DFT results

DFT-r2SCAN run on Ac2O2BrCl (#99), substitutional selenium impurity at the chlorine site, on 1 of 4 sublattice sites finished: unit cell dimension a = 4.281 Å, c = 7.496 Å, average distance from the dopant site to its 18 nearest neighbors = 3.665 Å, relative change in volume per atom = 1.377 %
HSE06@PBE run on 2H-tin(IV) sulfide, 2D form, 2 monolayers finished: computed minimum vertical band gap = 2.530 eV [experiment: bulk SnS2 (CdI2 type, P-3m1): smallest direct gap 2.88 eV (single crystal, forbidden direct transitions, optical absorption)]
r2SCAN+rVV10 run on pyrite-type palladium diarsenide finished: electronic DOS in a window of about ±0.4 eV centered on the Fermi energy = 0.202 states/eV per atom
DFT (LDA) run on ordered CoGa0.5Al0.5(110) surface (#123), 4.0 Å thin film finished: electronic DOS in a window of about ±0.2 eV centered on the Fermi energy = 1.477 states/eV per atom
HSEsol run on Hg2ZnTe3(010) surface (#44), 6.9 Å thin film finished: computed energy band gap = 1.60 eV
DFT-PBEsol run on RuCoNi2Ge4 (#6), neutral cobalt vacancy (site 1 of 2), pure-element reservoirs, 32-atom supercell finished: formation energy = 0.89 eV
DFT-PBEsol run on Sr2Y2CP2 (P-6m2) finished: unit cell dimension a = 4.132 Å, c = 12.41 Å
PET-OMat-S (machine-learned potential) run on Cs2HfTiBr6 (#164) finished: G_H = 7.37 GPa, Young's modulus E in the Hill approximation = 18.67 GPa, largest normal-mode wavenumber at the simulation cell's Brillouin-zone center = 204.2 1/cm, Poisson's ratio (Voigt–Reuss–Hill average) = 0.266, isotropic aggregate V_P = 2.209 km/s, polycrystalline shear wave velocity = 1.247 km/s
PET-OMat-S (machine-learned potential) run on MnSiSb2 (#156) finished: volume per atom = 28.8 Å3/atom
DFT-PBE run on YRuBi(110) surface (#216), 7.1 Å thin film finished: surface energy σ = 0.88 J/m^2
DFT-PBE run on CdZnO2 (Pmc21) finished: volume per atom = 14.6 Å3/atom
DFT-PBE run on ordered Ta0.5Nb0.5P (#44) finished: enthalpy of formation = -0.99 eV/atom
rSCAN run on A15 triniobium aluminide (remark: doubtful: the average over energy may be far from the value at the Fermi level itself, and can even change the other way) finished: electronic DOS in a window of about ±0.4 eV centered on the Fermi energy = 1.244 states/eV per atom
PET-OMat-S (machine-learned potential) run on Sc3InN4 (C2/m), (010) surface, 6.5 Å film finished: surface energy σ = 2.10 J/m^2
optB86b-vdW run on Ge3N4 (I-43d), neutral F interstitial, 28-atom cell, N-rich (remark: doubtful: it includes the strain energy of another functional's geometry) finished: formation energy = 0.59 eV
DFT (LDA) run on SnSi2Ge3 (#156), substitutional sulfur impurity at the germanium site (next to 1 Ge and 3 Sn), on 1 of 12 sublattice sites finished: electronic DOS in a window of about ±0.4 eV centered on the Fermi energy = 0.206 states/eV per atom
PBE+D3 run on rock-salt NaBr (Fm-3m), (001) surface, 11.8 Å film finished: E_vac − E_CBM = 2.08 eV [experiment: NaBr (Fm-3m): electron affinity 0.4 eV (experimental parameter quoted from the review by Poole et al.)]
DFT-r2SCAN run on LaYGeO5 (#7), substitutional arsenic impurity at the oxygen site (site 4 of 10), on 1 of 20 sublattice sites finished: net spin magnetisation per cell = 1 μB, maximum atom-resolved spin moment = 0.260 μB
revTPSS run on Hf3C2N (#139) finished: electronic DOS in a window of about ±0.4 eV centered on the Fermi energy = 0.198 states/eV per atom
MACE-MPA-0 (machine-learned potential) run on famatinite-type Cu3AsSe4, substitutional antimony impurity at the arsenic site, on 1 of 4 sublattice sites finished: substitutional energy = -0.25 eV
DFT-r2SCAN run on chalcopyrite zinc silicon phosphide (#122) (remark: doubtful: it includes the strain energy of another functional's geometry) finished: enthalpy of formation = -0.39 eV/atom [experiment: formation enthalpy -123.9 kJ/mol, or -0.321 eV/atom]
DFT-PBE run on Cd2ZnTe3(100) surface (#119), 9.1 Å thin film finished: surface energy σ = 0.21 J/m^2
DFT-PBEsol run on GaAs (I-4m2), S substituting for As, under -3% of biaxial strain in the (001) plane, 1 in 16 finished: unit cell dimension a = 3.883 Å, c = 5.902 Å, average distance from the dopant site to its 4 nearest neighbors = 2.444 Å, relative change in volume per atom = 0.496 %
PET-OMat-S (machine-learned potential) run on vacancy-ordered double perovskite cesium hexachlorostannate(IV) (#225) finished: volume per atom = 34.6 Å3/atom [experiment: volume 30.78 Å³/atom (diffraction)]